Calculated properties

r2SCAN predicts that potassium magnesium carbonate [R3̄m] has a calculated band gap of 4.9 eV. r2SCAN predicts that TaCoB₂ [Pnma] has a root-mean-square band velocity at E_F of 2.18 10⁵ m/s. PBEsol gives Ca₄BiAsI₂ [R3̄m] a formation energy per atom of -1.3 eV atom⁻¹. r2SCAN gives Ce₂OsPt [Amm2] a formation energy per atom of -0.6 eV atom⁻¹. PBEsol gives PbThTe [P4/nmm] a resistivity of a square wire of width 8 nm at 300 K of 32.5 micro-ohm cm. In the lab, CdGa2Se4 (I-4) shows an electron mass of 0.14 m_e (single crystal, 13 K, analysis of measured exciton spectra). r2SCAN+D4 gives cadmium gallium selenide [R3̄m] a DOS effective mass of electrons m_de of 0.13 m₀, a minimum energy separation to the next conduction band for states near the CBM of 0.76 eV, an electron effective mass in the lightest direction of 0.12 m₀, an electron effective mass in the heaviest direction of 0.19 m₀, an energy separation to the next conduction band at the CBM of 0.88 eV and a hole density-of-states effective mass of 7.95 m₀. When Na2O2 (P-62m) is measured, the formation enthalpy is -510.9 kJ/mol (298 K). r2SCAN+rVV10 predicts that Na2O2 [Immm] has a formation energy per atom of -1.2 eV atom⁻¹. HSE06 predicts that CsZnScS₃ [Cmcm] has a calculated band gap of 3.2 eV. r2SCAN gives MgZnGe₂As₄ [I4̄] an electronic part of the relative permittivity at the r²SCAN level of 11.69. r2SCAN predicts that Pt2P3S [P-1] has an atomic volume of 17 A^3/atom. PBEsol with the coupling to phonons gives PdAl₂ [Fm3̄m] a γ of 3.77 mJ/(mol K²). r2SCAN predicts that Sr₂PdAg₃ [Cm] has a formation energy per atom of -0.4 eV atom⁻¹. r2SCAN+rVV10 gives RbAu₂P [P3̄m1] a formation energy per atom of -0.2 eV atom⁻¹. r2SCAN predicts that ZrPdSb [P4/nmm] has a crystal density of 8.81 g cm⁻³, a ΔE vs. competing phases of 63 meV atom⁻¹, a crystal binding energy relative to isolated atoms of 4.88 eV atom⁻¹ and a total DOS at the Fermi energy of 0.47 per eV per atom. r2SCAN predicts that calcium perrhenate [I4̄] has an ε_∞ of 3.11, a lowest optical phonon frequency at Γ of 80 cm⁻¹ and a highest phonon frequency at Γ with the non-analytical term correction of 994 cm⁻¹. phonons alone in r2SCAN, at 300 K predicts that K₄H [P3̄m1] has a r2SCAN electron mean free path at 300 K of 29.5 nm.